| crystal | space group | theory | result | measured |
|---|---|---|---|---|
| Al2Zn9Ca | No. 141 | DFT (r2SCAN) | plasma frequency 4.39 eV; rms Fermi velocity 6.73 ×10⁵ m/s; resistivity times mean free path 18.3 ×10⁻¹⁶ Ω m²; lowest plasma frequency 3.92 eV; highest plasma frequency 5.19 eV; resistivity times mean free path along best axis 13.6 ×10⁻¹⁶ Ω m² | - |
| TaVF6 | R-3m | r2SCAN+U | field gradient Vzz (Ta) -14.7 ×10²¹ V/m²; field gradient's asymmetry (Ta) 0.00; quadrupole coupling size (Ta) 1126 MHz; highest NQR line (Ta) 241 MHz; field gradient Vzz (V) 0.069 ×10²¹ V/m²; field gradient's asymmetry (V) 0.00 | - |
| C7H8CuN4S2 | No. 2 | r2SCAN+rVV10 shifted to the HSE06 gap | refractive index at long wavelengths 2.07; electronic permittivity 4.29; refractive index at 589 nm 2.27; birefringence at long wavelengths 0.661; birefringence at 589 nm 0.835; onset of direct absorption at 1 per μm 2.29 eV | - |
| Zn4PtNi3 | No. 47 | DFT (r2SCAN) | width of hyperbolic range 0.00 eV; mean interband ε2 from 800 to 2500 nm 20 | - |
| AuLaCaSi3 | No. 69 | DFT (r2SCAN) | mean interband ε2 from 800 to 2500 nm 16 | - |
| TiTaW2 | F-43m | DFT (r2SCAN) | absorption of a small sphere in water (400 to 700 nm) 13 μm²/μm³; absorption of a small sphere in water (700 to 1350 nm) 6.6 μm²/μm³ | - |
| C18H12BeN2O2S2 | No. 41 | r2SCAN+rVV10 | mean electron mass 5.20 electron masses | - |
| CaBaS2 | No. 194 | r2SCAN+rVV10 shifted to the HSE06 gap | refractive index at 589 nm (across c) 2.22; refractive index at 589 nm (along c) 2.29 | - |
| Pt4HfLa2Si3 | No. 115 | DFT (r2SCAN) | interband ε2 (3 eV) 12; interband ε2 (5 eV) 9.9 | - |
| AlLa5Se4 | No. 87 | r2SCAN+rVV10 | volume 29.1 Å³ per atom | - |
| Zn6NbTi2 | No. 191 | DFT (r2SCAN) | quadrupole coupling size (Nb) 146 MHz; highest NQR line (Nb) 24.3 MHz; field gradient Vzz (Zn) 4.47 ×10²¹ V/m²; field gradient's asymmetry (Zn) 0.44; quadrupole coupling size (Zn) 13.2 MHz; highest NQR line (Zn) 3.82 MHz | - |
| Y4BiSe2 | Cmcm | r2SCAN+rVV10 | interband ε2 (0.5 eV) 62; interband ε2 (0.75 eV) 41; interband ε2 (1 eV) 25; interband ε2 (1.25 eV) 17; interband ε2 (1.5 eV) 14; interband ε2 (2 eV) 11 | - |
| Cd2AcNaO4 | No. 139 | DFT (r2SCAN) | states at Fermi level with spin-orbit coupling 0.009 per eV per atom | - |
| W2NiRh | Pmm2 | DFT (r2SCAN) | elastic constant (C11) 541 GPa; elastic constant (C12) 174 GPa; elastic constant (C13) 186 GPa; elastic constant (C22) 550 GPa; elastic constant (C23) 196 GPa; elastic constant (C33) 481 GPa | - |
| PbPd5Si | No. 123 | DFT (r2SCAN) | interband ε2 (3 eV) 11; interband ε2 (5 eV) 5.9 | - |
| K3SrP2O8 | No. 12 | DFT (r2SCAN) | energy of formation -2.52 eV per atom | - |
| Zn3MgS4 | No. 121 | DFT (r2SCAN) | mean Bader basin volume (Mg) 6.2 Å³; mean Bader basin volume (Zn) 13.3 Å³; mean Bader basin volume (S) 29.1 Å³ | - |
| Re7U4Si6 | No. 229 | DFT (r2SCAN) | volume 16.4 Å³ per atom | volume 16.36 Å³/atom (diffraction) |
| V2CsTeO8 | No. 147 | DFT (r2SCAN) | states at Fermi level with spin-orbit coupling 0.34 per eV per atom | - |
| ReZrSi | No. 189 | DFT (r2SCAN) | interband ε2 (3 eV) 22; interband ε2 (5 eV) 12 | - |
| RbCuFe(PO4)2 | P21/c | hybrid DFT (HSE06) | computed band gap 3.84 eV | - |
| W3Cr4 | I4/mmm | DFT (r2SCAN) | states at Fermi level with spin-orbit coupling 0.24 per eV per atom; cohesive energy with spin-orbit coupling 5.06 eV/atom | - |
| BaMoRuP2 | I-4m2 | DFT (r2SCAN) | volume 20.7 Å³ per atom | - |
| Fe7O2F14 | No. 2 | r2SCAN+U | nearest neighbours (Fe–O) 1.87 Å; nearest neighbours (Fe–F) 1.89 Å | - |
| K2AuP | Cmcm | r2SCAN+rVV10 | mean electron mass 0.30 electron masses | - |
| W2CrMn3 | R-3m | DFT (r2SCAN) | reflectance (450 nm) 58 %; reflectance (550 nm) 58 %; reflectance (633 nm) 60 %; reflectance (650 nm) 59 % | - |
| Sn3ZnNa2 | No. 8 | DFT (r2SCAN) | reflectance (450 nm) 61 %; reflectance (550 nm) 54 %; reflectance (633 nm) 52 %; reflectance (650 nm) 52 % | - |
| Ga2Ti5Te2 | No. 64 | DFT (r2SCAN) | states at the Fermi level 0.43 per eV per atom | - |
| CaBaF4 | No. 123 | DFT (r2SCAN) | mean Bader charge (Ba) 1.70 e; mean Bader charge (Ca) 1.72 e; mean Bader charge (F) -0.85 e | - |
| Al4IrBa | No. 51 | DFT (r2SCAN) | elastic constant (C11) 124 GPa; elastic constant (C12) 51.7 GPa; elastic constant (C13) 27.9 GPa; elastic constant (C22) 141 GPa; elastic constant (C23) 35.5 GPa; elastic constant (C33) 79.6 GPa | - |
| Zn20Co2Zr | No. 227 | DFT (r2SCAN) | energy of formation -0.16 eV per atom | - |
| HoGa3 | P63/mmc | DFT (r2SCAN) | volume 18.7 Å³ per atom | HoGa3 (Pm-3m): volume 18.99 Å³/atom (diffraction) |